Al2NP [Pmc21], C_P, x_C = 12.5% by PBEsol → calculated largest eigenvalue gap in the neighborhood of the Fermi level 0.530 eV, calculated electronic gap between occupied and empty levels 0.000 eV
chalcopyrite CdGeP2 [I-42d], Si_Cd, sublattice concentration 1/10 by HSE06 → calculated largest eigenvalue gap in the neighborhood of the Fermi level 1.202 eV, calculated electronic gap between occupied and empty levels 0.000 eV; vs lab value: undoped CdGeP2 (I-42d): band gap 1.8 eV (0 K)
MgSnGe2O6 [R3] by HSE06 → calculated largest eigenvalue gap in the neighborhood of the Fermi level 4.256 eV, calculated electronic gap between occupied and empty levels 4.256 eV
delafossite AgAlO2 [R-3m], Ni_Al, x_Ni = 25% by DSH → calculated largest eigenvalue gap in the neighborhood of the Fermi level 1.692 eV, calculated electronic gap between occupied and empty levels 0.000 eV, net spin magnetization integrated over the cell 1 μ_B, largest on-site spin moment 1.599 μ_B; vs lab value: undoped AgAlO2 (R-3m): optical gap 3.6 eV (powder, diffuse reflectance)
MnAlF5 [Cmcm], Si substituting for Al, 1 in 6 by HSE06 (remark: doubtful: the moment doesn't fit the electron count, so bands are partly filled on this k-mesh) → calculated largest eigenvalue gap in the neighborhood of the Fermi level 5.319 eV, calculated electronic gap between occupied and empty levels 0.000 eV, net spin magnetization integrated over the cell 29.5 μ_B, largest on-site spin moment 4.614 μ_B
MgCN2 [R-3m], Sb_C, sublattice concentration 1/8 by BEEF-vdW (remark: doubtful) → calculated largest eigenvalue gap in the neighborhood of the Fermi level 1.371 eV
Al5As3Se3 [Pm], V_As^{×} (site 2 of 2), simulation box of 33 atoms by HSE06 → calculated largest eigenvalue gap in the neighborhood of the Fermi level 0.705 eV, calculated electronic gap between occupied and empty levels 0.705 eV, net spin magnetization integrated over the cell 1 μ_B, largest on-site spin moment 0.091 μ_B
RbHgTlCl6 [P312], neutral Tl interstitial, 27-atom cell by r²SCAN → calculated largest eigenvalue gap in the neighborhood of the Fermi level 2.139 eV, calculated electronic gap between occupied and empty levels 0.000 eV
ThPdPb [F-43m], Co_Pd, sublattice concentration 1/8 by HSE06 → calculated largest eigenvalue gap in the neighborhood of the Fermi level 0.487 eV, calculated electronic gap between occupied and empty levels 0.000 eV
Ag3TaSe2Te2 [Cmm2] by HSE06 → calculated largest eigenvalue gap in the neighborhood of the Fermi level 2.062 eV, calculated electronic gap between occupied and empty levels 2.062 eV
Ga2SnI6 [R3], Pb_Sn, sublattice concentration 1/4 by DD-PBE0 → calculated largest eigenvalue gap in the neighborhood of the Fermi level 3.137 eV, calculated electronic gap between occupied and empty levels 3.137 eV
Sc3In3Al2N8 [P3m1], neutral Sc-on-Al antisite (site 1 of 2), 32-atom cell by evGW0@r²SCAN → calculated largest eigenvalue gap in the neighborhood of the Fermi level 2.837 eV, calculated electronic gap between occupied and empty levels 2.837 eV
spinel GeCu2O4 [I41/amd], Si substituting for Ge, 1 in 4 by HSE06 → calculated largest eigenvalue gap in the neighborhood of the Fermi level 3.207 eV, calculated electronic gap between occupied and empty levels 3.207 eV, net spin magnetization integrated over the cell 0.000 μ_B, largest on-site spin moment 0.762 μ_B
ScBi3S6 [R-3] by HSE06 → calculated largest eigenvalue gap in the neighborhood of the Fermi level 2.612 eV, calculated electronic gap between occupied and empty levels 2.612 eV
NaSr2LaS4 [P2/m], Na_La^{×}, simulation box of 32 atoms by HSE06 (remark: doubtful: the moment doesn't fit the electron count, so bands are partly filled on this k-mesh) → calculated largest eigenvalue gap in the neighborhood of the Fermi level 2.415 eV, calculated electronic gap between occupied and empty levels 0.000 eV, net spin magnetization integrated over the cell 1.004 μ_B, largest on-site spin moment 0.255 μ_B
MgAl2O4 spinel [Fd-3m], Y substituting for Mg, 1 in 8 by HSE06 → calculated largest eigenvalue gap in the neighborhood of the Fermi level 6.603 eV, calculated electronic gap between occupied and empty levels 0.000 eV
KHgC2N2I [Cmcm], Ba_K, sublattice concentration 1/6 by N12 → calculated largest eigenvalue gap in the neighborhood of the Fermi level 2.542 eV, calculated electronic gap between occupied and empty levels 0.000 eV
CsAgS3 [C2/c], Sb substituting for S (6-fold site), 1 in 24 by r²SCANh → calculated largest eigenvalue gap in the neighborhood of the Fermi level 1.311 eV, calculated electronic gap between occupied and empty levels 1.311 eV, net spin magnetization integrated over the cell 1 μ_B, largest on-site spin moment 0.431 μ_B
HgZn3S4 [Pmn21], Cu substituting for Zn (site 1 of 2), 1 in 12 by LDA (remark: doubtful: the moment doesn't fit the electron count, so bands are partly filled on this k-mesh) → calculated largest eigenvalue gap in the neighborhood of the Fermi level 0.771 eV, calculated electronic gap between occupied and empty levels 0.000 eV
CaPb2O2Cl2, In_Pb in a sheet, sublattice concentration 1/10 by HSEsol → calculated largest eigenvalue gap in the neighborhood of the Fermi level 1.889 eV, calculated electronic gap between occupied and empty levels 1.889 eV, net spin magnetization integrated over the cell 1 μ_B, largest on-site spin moment 0.162 μ_B
Ca2SnO4 [Pbam], Sr_Ca, sublattice concentration 1/8 by HSE06 → calculated largest eigenvalue gap in the neighborhood of the Fermi level 4.446 eV, calculated electronic gap between occupied and empty levels 4.446 eV; vs lab value: undoped Ca2SnO4 (Pbam): band gap 5.05 eV
chalcopyrite MgSiAs2, Te_Si, sublattice concentration 1/8 by HSEsol → calculated largest eigenvalue gap in the neighborhood of the Fermi level 0.613 eV, calculated electronic gap between occupied and empty levels 0.340 eV; vs lab value: undoped MgSiAs2 (I-42d): band gap 1.83 eV
SnB2TiO6 [R-3], V_O^{×}, simulation box of 40 atoms by HSE06 → calculated largest eigenvalue gap in the neighborhood of the Fermi level 1.880 eV, calculated electronic gap between occupied and empty levels 1.880 eV
Tl3SeI [P63/mmc] by HSE06 → calculated largest eigenvalue gap in the neighborhood of the Fermi level 1.605 eV, calculated electronic gap between occupied and empty levels 1.605 eV